## monoclinic Mg4TaNbN6 in Cm, #8, pressure: 7.5 GPa
PBEsol results
remark: without LO-TO splitting
highest Γ-point phonon frequency: 836 cm⁻¹

## rhombohedral Mg5Ag in R32, #155
LDA (VWN) results
density of states within about 0.2 eV of the Fermi energy: 0.303 states/eV per atom

## tetragonal TaZnGaAl in I-4m2, #119
PBEsol results
min. optical phonon freq. at Γ (imag. as negative): 110.9 cm⁻¹
phonon resistivity ρ_ph perpendicular to c at room temperature: 16.21 uOhm cm
c-axis resistivity due to electron-phonon scattering at room temperature: 14.14 uOhm cm
electron-phonon coupling parameter: 0.257
electronic MFP λ_e (T = 300 K): 10.78 nm

## cubic BP, +4.5% [001]/[110] shear strain
RS-DDH results
computed E_g: 1.56 eV
measured: unstrained BP (zincblende, F-43m): band gap = 2.1 eV (300 K)

## tetragonal LaGa2Sb in P4/mmm, #123
r2SCAN results
density: 6.867 g/cm³
average nearest-neighbor distance ⟨d_NN⟩: 3.231 Å
unit-cell parameter a: 4.635 Å
c lattice constant: 4.503 Å
average distance from the Ga site to its 12 nearest neighbors: 3.247 Å

## orthorhombic BaPdAs2 in Cmcm, #63
optPBE-vdW results
density of states within about 0.2 eV of the Fermi energy: 0.358 states/eV per atom

## TaWRu4 in Cmmm
PBEsol+DMFT results
largest long-lived d-shell local moment in the paramagnetic state: 0.180 μB
largest instantaneous d-shell magnetic moment: 1.529 μB
quasiparticle mass enhancement 1/Z: 1.234

## Ga5N2As3 in R3m, at 9 GPa
PBEsol results
remark: without LO-TO splitting
highest Γ-point phonon frequency: 640 cm⁻¹

## rhombohedral BTe in R-3m, #166
rev-vdW-DF2 results
average volume per atom: 20.8 A^3/atom

## cubic LiZrCu4 in F-43m, #216
WC results
computed E_g: 0.00 eV

## tetragonal BeCu2SiS4 in I-42m, #121, biaxially strained by +3% in the (100) plane
HSE03 results
computed minimum direct band gap: 2.520 eV

## cubic Hf3N4 in I-43d, #220
HSE06 results
computed minimum direct band gap: 1.961 eV
measured: band gap = 1.8 eV (at an unstated temperature, by x-ray absorption and emission)